DFT results

r²SCAN+rVV10 predicts that ordered Cs1.5Rb0.5Se (space group P-4m2) has a volume per atom of 47.1 A^3/atom.

HSE06+D3 predicts that 1T-SnS2 has a volume per atom of 23.4 A^3/atom.

GFN1-xTB (tight binding) predicts that corundum-type Ti2O3 (uniaxial strain ∥ [1-100]: +3%) has a volume per atom of 9.5 A^3/atom. When unstrained Ti2O3 (R-3c) is measured, the volume is 10.53 Å³/atom (diffraction).

MEAM (force field) predicts that MnFeCoNi (space group I-4m2) (at 12 GPa) has a volume per atom of 10.9 A^3/atom.

r²SCAN gives ordered Ta0.5Nb0.5W3 (space group P4/mmm) ((001) plane strained biaxially by +3%) a volume per atom of 17.0 A^3/atom.

PET-MAD-S 1.6 (machine-learned potential) gives SnGe2STe2 (space group P-3m1) a volume per atom of 26.0 A^3/atom.

BEEF-vdW predicts that MnCr (space group P4/nmm) has a volume per atom of 11.2 A^3/atom.

HSE06+D3 gives HgI (space group I4/mmm) (at 2 GPa) a volume per atom of 32.9 A^3/atom. When HgI (I4/mmm) at ambient pressure is measured, the volume is 34.92 Å³/atom (150 K, diffraction).

rev-vdW-DF2 predicts that TaNbReS6 (space group Cm) has a volume per atom of 19.1 A^3/atom.

r²SCAN predicts that orthorhombic BaCu2Se2 has a volume per atom of 21.7 A^3/atom. Experiment gives it a volume of 21.75 Å³/atom (diffraction).

r²SCAN gives NiPO4 (space group I41/a) (at 6 GPa) a volume per atom of 10.2 A^3/atom.

r²SCAN+D3(BJ)-ATM gives Sc3Ga2Al2N7 (space group R3m) (uniaxial strain ∥ [11-20]: +2.4%) a volume per atom of 10.0 A^3/atom.